Computed values

## FePt5 (Cmmm)
HSE06 results
remark: without LO-TO splitting
highest Γ-point phonon frequency: 203 cm-1

## SiSe2 (I-42d)
r²SCAN+D3(BJ) results
E_form: -0.50 eV per atom
lab value: SiSe2 (phase not stated): formation enthalpy -177.6 kJ/mol (single crystal, 298.15 K, fluorine combustion calorimetry)

## InScAl3N5 (R3m)
HSE06 results
calculated smallest valence-to-conduction band gap at the same k-point: 2.663 eV

## LiAuMoO4 (I-4)
r²SCAN results
density: 5.566 g/cm3
average nearest-neighbour interatomic distance: 1.878 Å
cell parameter a: 5.038 Å
unit cell dimension c: 8.554 Å
avg. NN distance at the Au site (4 neighbors): 2.330 Å

## VNO2F6 (Cmmm)
rVV10 results
calculated band gap: 3.02 eV

## half-Heusler ZrRuTe
r²SCAN results
frequency of the lowest Γ-point optical mode (negative values denote imaginary frequencies): 180.1 cm-1

## ordered ZnS0.5Te0.5 (P3m1), uniaxially strained by +1.5% along [0001]
sX-LDA results
calculated smallest valence-to-conduction band gap at the same k-point: 0.869 eV

## trigonal Se, uniaxially strained by +1% along [0001]
r²SCAN+rVV10 results
average volume per atom: 26.7 A^3/atom
lab value: unstrained Se (P3121): volume 27.26 Å³/atom (diffraction)

## Hf3TiC4 (I4/mmm)
HSE06 results
DOS near EF (about ±0.2 eV): 0.096 states/eV per atom

## K4AuICl2 (P2/m)
LDA results
remark: doubtful: it includes the strain energy of another functional's geometry
E_form: -1.47 eV per atom

## Li2ZnSiSe2S2 (C2)
r²SCAN results
remark: without LO-TO splitting
highest Γ-point phonon frequency: 499 cm-1

## MgHf2Pt2 (Immm)
revTPSS results
average volume per atom: 18.3 A^3/atom

## SnAs (C2/m)
r²SCAN+D3(BJ) results
average volume per atom: 27.9 A^3/atom

## Sr3STe2 (P-3m1)
optB88-vdW results
harmonic mean of the directional hole effective masses: 0.403 m_e

## ZrTi2Pt3Si3 (P3m1)
SCAN+rVV10 results
average volume per atom: 17.2 A^3/atom

## CdAl2S4 (I4/m)
PBEsol results
frequency of the highest optical mode at Γ in the computed cell: 484.5 cm-1

## Li3As (P63/mmc)
r²SCAN results
average volume per atom: 15.9 A^3/atom
lab value: volume 16.27 Å³/atom (diffraction)

## Sc2NiZn (Cmmm)
SOGGA11 results
DOS near EF (about ±0.4 eV): 0.750 states/eV per atom

## WSn (P6/mmm)
TPSS results
average volume per atom: 21.1 A^3/atom

## Al5N2PAs2 (R3m)
LDA results
remark: doubtful: it includes the strain energy of another functional's geometry
E_form: -0.60 eV per atom

## Sn2Sb2Te5 (P-3m1)
r²SCAN+rVV10 results
calculated band gap: 0.34 eV

## CaCu4P2 (R-3m), +0.5% biaxial strain parallel to (0001)
LDA results
calculated band gap: 0.00 eV

## Cu4Si2Te5S (Cm)
PBEsol results
E_form: -0.08 eV per atom

## TiPdAu2 (Pmmn)
PBEsol results
calculated band gap: 0.00 eV

## Rh2AgGe (P4/mmm)
PET-OMat-S (machine-learned potential) results
C44: 80.35 GPa
Poisson's ratio νH in the Hill approximation: 0.379
vL (polycrystal): 4.663 km/s
polycrystalline transverse sound velocity: 2.060 km/s
Debye temperature from elastic constants: 280.6 K

## ordered Sn0.2Si0.8 (C2/m)
r²SCAN results
E_form: 0.09 eV per atom

## ScAlPAs (R3m), -1% biaxial strain parallel to (11-20)
r²SCAN results
unit cell dimension c: 40.33 Å
density: 3.054 g/cm3
average nearest-neighbour interatomic distance: 2.459 Å
shortest bond length from P to its first coordination sphere: 2.363 Å
first-shell P bond distance (max.): 2.558 Å
lattice strain Δd/d0 of the (11-20) planes: 0.980 %

## Mg3BN3 (P4/mmm)
OFR2 results
remark: doubtful
harmonic mean of the directional hole effective masses: 0.771 m_e

## ordered Cd0.5Mg0.5S0.5Se0.5 (R3m)
r²SCAN results
average volume per atom: 25.7 A^3/atom

## A15 Zr3Au (Pm-3n)
PET-OMat-S (machine-learned potential) results
average volume per atom: 21.2 A^3/atom
lab value: volume 20.64 Å³/atom (diffraction)

## SnV3C2Ge2 (Pmm2)
HSE06 results
remark: doubtful: the cell isn't fully relaxed
magnetic moment per atom: 0.57 μ_B/atom

## In2TlAl2Sb5 (Imm2), external pressure of 6 GPa
HSE06 results
calculated smallest valence-to-conduction band gap at the same k-point: 1.151 eV